Calculated properties

When zirconium diphosphide (ZrP2) (space group P6/mmm) is calculated with hybrid DFT (HSE06), the volume per atom is 16.2 Å³/atom. In the lab, ZrP2 (Pnma) shows a volume of 16.69 Å³/atom (diffraction).
We ran AM05 on Mg4ZnSe5 (space group R-3m) and found that its volume per atom is 19.9 Å³/atom.